Y2MoTe3O12 (Pnma): theory against experiment

### Volume
| source | value | notes |
|---|---|---|
| r2SCAN+rVV10 | 13.89 Å³/atom | calculated |
| HSE06+D3 | 13.63 Å³/atom | calculated |
| r2SCAN+D4 | 14 Å³/atom | calculated |
| expt. | 13.95 Å³/atom | 298 K, diffraction |